GaIn$_4$As$_3$P$_2$ (space group R3m, rhombohedral) was studied in HSEsol, where its volume per atom equals 26 Å³/atom.
CdHg2SnTe4 (space group I-4) was studied in MACE-MPA-0 (machine-learned potential), where its volume per atom equals 40 Å³/atom.
Within LDA, CaMgCu (space group I4mm, tetragonal) is found to have a volume per atom of 21 Å³/atom.
Within r²SCAN, Pb3SnSe4 (space group C2/m) is found to have a volume per atom of 29 Å³/atom.
In experiments on LiO (P63/mmc), the volume is 8.37 Å³/atom (diffraction). Within LDA, hexagonal lithium peroxide is found to have a volume per atom of 8 Å³/atom.
Ga4AlP3As2 (space group R3m) (-1.5% biaxial strain in the (10-10) plane) was studied in MACE-MPA-0+D3(BJ) (machine-learned potential), where its volume per atom equals 21 Å³/atom.
LuGaO$_3$ (space group R$\bar{3}$c, rhombohedral) was studied in GGA-PBEsol, where its volume per atom equals 11 Å³/atom.
In experiments on TaTe2 (C2/m), the volume is 26.32 Å³/atom (diffraction). Within LDA, 1T-tantalum ditelluride (space group P$\bar{3}$m1, trigonal) is found to have a volume per atom of 25 Å³/atom.
Ti$_2$AlC (space group R3m, rhombohedral) was studied in r²SCAN, where its volume per atom equals 14 Å³/atom.
Within r2SCAN+D3(BJ), Nb2CSTe (space group Cm) is found to have a volume per atom of 18 Å³/atom.
PtAu$_5$ (space group Cmmm, orthorhombic) was studied in HISS, where its volume per atom equals 17 Å³/atom.
Within HISS, WV$_2$TaC$_4$ (space group R3m, rhombohedral) is found to have a volume per atom of 10 Å³/atom.